We ran DFT (PBEsol) on cubic calcium fluoride (-1.5% uniaxial strain along [110]) and found that its volume per atom is 13.2 Å³ per atom. Measurements on unstrained CaF2 (Fm-3m) find a volume of 13.59 Å³/atom (298 K, diffraction).

When GaAlB2As4 (space group No. 38) is calculated with DFT (PBEsol), the volume per atom is 17.9 Å³ per atom.

When YGaTe2 (space group Amm2) is calculated with PET-MAD-S 1.6 (machine-learned potential), the volume per atom is 27.3 Å³ per atom.

When Sr2MnHgO2Se2 (space group Cm) is calculated with N12, the volume per atom is 21.7 Å³ per atom.

When Li3Tl (space group No. 225) (at 3 GPa) is calculated with HSE06 hybrid DFT, the volume per atom is 16.6 Å³ per atom. As measured, Li3Tl (Fm-3m) at ambient pressure has a volume of 18.55 Å³/atom (diffraction).

We ran r2SCAN meta-GGA on hafnium(IV) nitride (Hf3N4) (space group No. 12) and found that its volume per atom is 13.0 Å³ per atom. When Hf3N4 (I-43d) is measured, the volume is 10.75 Å³/atom (diffraction).

When Rb2Na2STe (space group No. 99) is calculated with DFT (PBEsol), the volume per atom is 31.8 Å³ per atom.

We ran GAM on YN2 (space group C2/c) and found that its volume per atom is 13.1 Å³ per atom.